SevenNet-0 (machine-learned potential) gives Ta2CoP [Amm2] (remark: doubtful: it relaxed to a cell whose proportions differ from the given one's by over 8%) a V/N of 14.4 A^3/atom.

MACE-MPA-0 (machine-learned potential) predicts that SnSi6C [P-42m] has a V/N of 18.8 A^3/atom.

r²SCAN+D3(BJ)-ATM gives MgHg2Zn3Se6 [P3m1] a V/N of 25.2 A^3/atom.

r²SCAN gives RhCu5 [P2/m] a V/N of 11.9 A^3/atom.

SevenNet-l3i5 (machine-learned potential) gives Ga3NAs2 [P3m1] (at p = 6 GPa) a V/N of 18.0 A^3/atom.

r²SCAN predicts that LaAu2ZnAl2 [P-3m1] has a V/N of 20.1 A^3/atom.

SCAN+rVV10 predicts that OsInOCl4 [C2/m] has a V/N of 20.7 A^3/atom.

As measured, unstrained MnRh (Pm-3m) has a volume of 14.10 Å³/atom (diffraction). GGA-PBEsol predicts that CsCl-type MnRh (+2.4% (110) biaxial strain) has a V/N of 13.7 A^3/atom.

When Mn2B (I4/mcm) is measured, the volume is 9.29 Å³/atom (diffraction). LDA gives dimanganese boride [I4/mcm] a V/N of 8.3 A^3/atom.

r²SCAN+SOC predicts that LiCuInAlS4 [I-4] has a V/N of 20.3 A^3/atom.

HISS predicts that CaTi2Ir2 [I4/mmm] has a V/N of 19.2 A^3/atom.

SevenNet-l3i5 (machine-learned potential) predicts that Ba2TiPbO6 [Amm2] has a V/N of 15.3 A^3/atom.

PET-OMAD-S (machine-learned potential) predicts that InBNP [R3m] (at 15 GPa) has a V/N of 12.5 A^3/atom.

PET-OMAD-S (machine-learned potential) predicts that Sc2AsN [P4/mmm] has a V/N of 15.8 A^3/atom.

Measurements on AlTaO4 (C2/m) find a volume of 11.73 Å³/atom (diffraction). r²SCAN predicts that aluminium tantalate [Cmmm] has a V/N of 10.3 A^3/atom.

SevenNet-0 (machine-learned potential) predicts that CuCd2GaTe4 [I-42m] has a V/N of 32.0 A^3/atom.

r²SCAN+D3(BJ) gives silver metaborate [C2/c] a V/N of 12.0 A^3/atom.

PET-MAD-S 1.6+D3(BJ) (machine-learned potential) predicts that SrMgZn2HF7 [Amm2] has a V/N of 12.6 A^3/atom.

Experimentally, unstrained GaP (F-43m) has a volume of 20.24 Å³/atom (diffraction). PET-OMAD-S (machine-learned potential) gives wurtzite gallium(III) phosphide [P63mc] (+3.6% (10-10) biaxial strain) a V/N of 21.1 A^3/atom.

PET-MAD-S 1.6 (machine-learned potential) gives Cs4AuCuAs2 [C2/m] (-1.5% uniaxial strain along [100]) a V/N of 35.9 A^3/atom.

rVV10 gives ordered SnS0.5Se1.5 [Pm] a V/N of 26.2 A^3/atom.

GGA-PBEsol predicts that SrYCuSe3 [Cmcm] has a V/N of 23.5 A^3/atom.

r²SCAN predicts that B6P2AsSb3 [P3m1] (-2.4% biaxial strain in the (10-10) plane) has a V/N of 14.6 A^3/atom.

r²SCAN+SOC gives Hf3W2 [R-3m] a V/N of 19.3 A^3/atom.